DFT (r2SCAN) predicts that monoclinic ordered Hf0.75Ti0.25O2 (C2/m, #12) has a softest optical mode frequency at q = 0 (negative if unstable) of 74.09 cm-1. DFT (PBEsol) gives trigonal CaZn2O3 (P31m, #157) (remark: doubtful) a hole effective mass (harmonic mean over directions) of 0.910 m_e. PET-MAD-S 1.6 (machine-learned potential) predicts that tetragonal NbRh2Al (P4/mmm, #123) has a bulk elastic modulus of 196 GPa. hybrid DFT (HSE06) predicts that monoclinic ordered Sr0.5Ca0.5PbTe0.5Se0.5S (Pm, #6) has a theoretical Eg of 2.17 eV. DFT (PBEsol) predicts that orthorhombic HfTiWCu (Imm2, #44) has a cell volume per atom of 15.9 Å3/atom. DFT (PBEsol) predicts that monoclinic V2S5 (C2/c, #15) (in the unit cell of Ta2S5) has an average DOS within approximately ±0.4 eV of the Fermi level of 0.470 states/eV per atom. PBE0 gives rhombohedral ordered LaIn0.5Ga0.5O3 (R-3, #148) a softest optical mode frequency at q = 0 (negative if unstable) of 41.85 cm-1. SCAN+rVV10 predicts that FeCo2Ga (Fm-3m) (+0.75% uniaxial strain along [111]) has a total magnetic moment per atom of 1.27 Bohr magnetons per atom. Experiment gives unstrained FeCo2Ga (Fm-3m) a saturation moment per atom of 1.292 μB. hybrid DFT (HSE06) gives Zr3NbAg2 (P4/mmm) (on the lattice of Zr3NbPd2) a theoretical Eg of 0.00 eV. MACE-MPA-0 (machine-learned potential) predicts that monoclinic Al4NPSb2 (Pm, #6) has a cell volume per atom of 21.5 Å3/atom. hybrid DFT (HSE06) predicts that orthorhombic CsCu2F3 (Immm, #71) has an effective mass of electrons of 0.56 m_e. hybrid DFT (HSE06) gives tetragonal SnCdSe2 (P-4m2, #115) a volumetric mass density of 4.867 g/cm³, an average nearest-neighbour interatomic distance of 2.760 angstrom, an a-axis length of 4.432 angstrom, a c lattice constant of 13.52 angstrom and a mean Sn-site bond distance (CN = 4) of 2.903 angstrom.